Simulation summary

Q: What does r²SCAN+rVV10 give for AuCeRbSe₃ (Cmcm)?
A: The ΔE_f is -1.39 eV per atom.

Q: What does DFT (r2SCAN) give for TiFeSr₂O₆ (R3̄m)?
A: The net spin moment is 0.40 μ_B/atom.

Task: estimate the DFT (r2SCAN) result for CeNi5Sb3 (Cmcm).
Answer: ρ 8.46 g cm⁻³, energy above the convex hull of competing phases 50 meV atom⁻¹, cohesive energy E_c 4.27 eV per atom and density of states at the Fermi energy 0.66 per eV per atom

Q: What does DFT (r2SCAN) give for LaSCl (Pnma)?
A: The net spin moment is 0.00 μ_B/atom.

Task: estimate the hybrid DFT (HSE06) result for ScNaRb₂F₆ (Fm3̄m).
Answer: volume per atom 16.2 Å^3/atom

Q: What does DFT (r2SCAN) give for Fe₃P (I4̄)?
A: The ΔE_f is -0.26 eV per atom.
Experimentally, it has a formation enthalpy of -39 kcal/mol, or -0.423 eV/atom (298 K).

Task: estimate the DFT (r2SCAN) result for TlLi₃ (Pm3̄m).
Answer: ρ 4.91 g cm⁻³, cohesive energy E_c 1.92 eV per atom and density of states at the Fermi energy 0.40 per eV per atom

Q: What does DFT (PBE) give for PdMnBaAs₂ (P4/mmm)?
A: The volume per atom is 22.7 Å^3/atom.

Task: estimate the rev-vdW-DF2 result for LiGe₂ICl₄ (C2).
Answer: ρ 3.34 g cm⁻³

Task: estimate the DFT (r2SCAN) result for Fe₂MnAs (Cmcm).
Answer: volume per atom 14.1 Å^3/atom

Task: estimate the r²SCAN+U+rVV10 result for MoVLiCl₆ (P312).
Answer: volume per atom 22.0 Å^3/atom

Task: estimate the r²SCAN+rVV10 result for LuK₃I₆ (C2).
Answer: ΔE_f -1.59 eV per atom

Q: What does r²SCAN+rVV10 give for Au₂BaSe₂ (C2)?
A: The ρ is 8.05 g cm⁻³ and the cohesive energy E_c is 3.97 eV per atom.

Task: estimate the DFT (r2SCAN) result for Ti₄N₅ (I4/m).
Answer: ρ 4.74 g cm⁻³, energy above the convex hull of competing phases 4 meV atom⁻¹, cohesive energy E_c 6.47 eV per atom and density of states at the Fermi energy 0.22 per eV per atom

Task: estimate the G0W0@HSE06 result for ZnMgTeSe (R3m).
Answer: smallest direct quasiparticle gap from G0W0 on top of HSE06 3.21 eV and minimum direct gap minus fundamental gap (G0W0 on HSE06) 0.00 eV

Q: What does DFT (r2SCAN) give for Mn₆SmGe₆ (P6/mmm)?
A: The ΔE_f is -0.27 eV per atom.

Task: estimate the DD-r²SCANH with spin-orbit coupling result for CdY₂Li₂Te₅ (P3m1).
Answer: minimum direct energy gap less the fundamental gap with the dielectric-dependent hybrid DD-r²SCANH 0.95 eV

Q: What does DFT (r2SCAN) give for NiCeP (P6₃/mmc)?
A: The bulk modulus K is 110 GPa.

Q: What does DFT (r2SCAN) give for Mn₂MgSrO₄ (I4̄2m)?
A: The computed smallest direct band-gap energy E_g,dir is 0.53 eV.

Task: estimate the the RPA on formation and cohesion (on PBE's orbitals) result for RuNbSb half-Heusler.
Answer: random-phase-approximation (RPA) formation energy -0.49 eV per atom and RPA atomization energy per atom 5.83 eV per atom

Task: estimate the DFT (r2SCAN) result for CrK₂As₂ (Cmcm).
Answer: ρ 3.23 g cm⁻³ and cohesive energy E_c 2.71 eV per atom

Q: What does DFT (PBE) give for Mn₄O₆H₃Br₂ (R3m)?
A: The net spin moment is 0.47 μ_B/atom.

Q: What does DFT (r2SCAN) give for CoW₂B₂ (P4/mbm)?
A: The bulk modulus K is 352 GPa.

Task: estimate the DFT (r2SCAN) result for AuTi (P4/nmm) (spin-unpolarized).
Answer: volume per atom 16.9 Å^3/atom
Measurements on AuTi (Pm-3m) find a volume of 17.23 Å³/atom (diffraction).